Calculated properties

Calculations on In2AsP (P-4m2) (+2% uniaxial strain along [001]) with r2SCAN yield a calculated E_g^dir of 0.243 eV.
With GW (G₀W₀@PBE), we obtain for trigonal GaInN3Y (P3m1, trigonal) a calculated bandgap of 1.80 eV.
With PBEsol, we obtain for trigonal Mg3SeTe2 (P3m1, trigonal) (+0.5% biaxial strain in the (0001) plane) (remark: without LO-TO splitting) a maximum zone-center phonon frequency (no LO-TO splitting) of 299 cm^-1.
With rSCAN, we obtain for trigonal Hf2SSe2Te (P3m1, trigonal) (on the lattice of Mo2SSe2Te) a density of states within about 0.2 eV of the Fermi energy of 0.557 states/eV per atom.
With r2SCAN, we obtain for Pb2ZrTiO6 (R3m) (remark: doubtful) a min. NN distance for Pb of 2.458 Å.
Calculations on monoclinic O4SiZr (C2, monoclinic) with HSE06 yield a calculated E_g^dir of 6.400 eV.
With r2SCAN, we obtain for tetragonal RhRuTi2 (P4/mmm, tetragonal) (remark: doubtful: it includes the strain energy of another functional's geometry) an enthalpy of formation of -0.81 eV per atom.
Calculations on SiO2 (P6222) (+1.5% biaxial strain in the (10-10) plane) with r2SCAN+D3(BJ) yield a calculated E_g^dir of 6.204 eV. Measurements on unstrained SiO2 (P42/mnm) find an optical gap of 8.75 eV (single crystal, 290 K, optical absorption threshold).
With PBE, we obtain for monoclinic Mo2N5Ti2Zr (C2/m, monoclinic) (-1% biaxial strain in the (001) plane) a volume of 10.3 Å³/atom.
With PBE, we obtain for tetragonal KLiTe (P4/nmm, tetragonal) (+2% biaxial strain in the (001) plane, other dimensions held) a minimum optical phonon frequency ω_min at the Γ point (imaginary modes negative) of 66.91 cm^-1.
Calculations on tetragonal Co2IrNi (P4/mmm, tetragonal) with PBE (remark: without LO-TO splitting) yield a maximum zone-center phonon frequency (no LO-TO splitting) of 240 cm^-1.
With r2SCAN, we obtain for trigonal C6Si5Ta (P3m1, trigonal) (-1.6% biaxial strain in the (11-20) plane) a length of lattice vector a of 3.087 Å, a lattice constant c of 15.39 Å, a ρ_calc of 5.085 g cm⁻³, an average distance from each atom to its closest neighbor of 1.886 Å, a min. Si–1NN distance of 1.859 Å and a largest Si–ligand distance in the first coordination shell of 1.895 Å.